DFT results

With PET-OMat-S (machine-learned potential), we obtain for ordered Cd0.25Zn0.75S0.75Se0.25 (space group Cm) a volume of 22.5 Å³/atom.

Calculations on Co3Cu (space group Pm-3m) with GGA-PBE yield a volume of 11.2 Å³/atom.

Calculations on CoNiRu (space group Imm2) with PET-OMat-S (machine-learned potential) yield a volume of 11.6 Å³/atom.

With PET-OMAD-S (machine-learned potential), we obtain for CsRbW4O12 (space group F-43m) a volume of 15.4 Å³/atom.

Calculations on α-MoSi2 (space group I4/mmm) with GGA-PBEsol yield a volume of 13.3 Å³/atom. In the lab, it shows a volume of 13.42 Å³/atom (diffraction).

With r²SCAN+D3(BJ)-ATM, we obtain for ZrS2 (space group Pnma) a volume of 17.9 Å³/atom.

With SevenNet-0 (machine-learned potential), we obtain for Bi3YLu2O9 (space group P31m) a volume of 14.4 Å³/atom.

With GFN1-xTB (tight binding), we obtain for ordered NiSn0.125Ge0.125Si0.75 (space group Amm2) (remark: doubtful: it relaxed to a cell whose proportions differ from the given one's by over 8%) a volume of 13.2 Å³/atom.